Simulation summary

Compound; Symmetry; System; Method; Remark; Result; measured
HfAu₄Zn; C2/m; -; r2SCAN; -; bulk modulus 148 GPa; -
In₃P₂Sb; I4/mmm; -; r2SCAN+SOC; -; volume per atom 23.4 A^3/atom; -
TiSnS₂Se₂; P3̄m1; -; rev-vdW-DF2; -; heat of formation -0.83 eV/atom; -
In₃ScO₆; R3̄; -; PBEsol; -; conduction-band effective mass 0.25 m0; -
MoPtAu; Cmmm; -; LDA; -; volume per atom 15.3 A^3/atom; -
Co₂Pt₃Ni₃; Cm; -; PBEsol; -; heat of formation 0.00 eV/atom; -
WAlSe₄; Cmmm; -; PBEsol; -; volume per atom 21.9 A^3/atom; -
Cs₂InBiBr₆; Fm3̄m; -1% (001) biaxial strain; HSE06; -; conduction-band effective mass 0.19 m0; -
NiCu₂; P3̄m1; -; RPA@PBEsol; doubtful: it includes the strain energy of another functional's geometry; heat of formation 0.00 eV/atom; -
MgScTa; I4mm; -; MS0; -; volume per atom 20.7 A^3/atom; -
rocksalt tantalum carbide; Fm3̄m; -; LDA; -; volume per atom 10.7 A^3/atom; volume 11.04 Å³/atom (diffraction)
CoNiSi₂; Pmc2₁; -; GFN1-xTB (tight binding); -; volume per atom 13.0 A^3/atom; -
HfSnMnN; Cmcm; -; PBEsol; doubtful: it includes the strain energy of another functional's geometry; heat of formation -0.13 eV/atom; -
pyrochlore lanthanum zirconate; -; -; r2SCAN; doubtful; directionally averaged hole effective mass (harmonic mean) 0.829 m0; -
Ca2MnBr6; R-3; -; r2SCAN+rVV10; -; magnetization M 0.56 μB per atom; -
RuFeP₄; P2/m; +2% (001) biaxial strain; r2SCAN; doubtful; directionally averaged hole effective mass (harmonic mean) 0.715 m0; -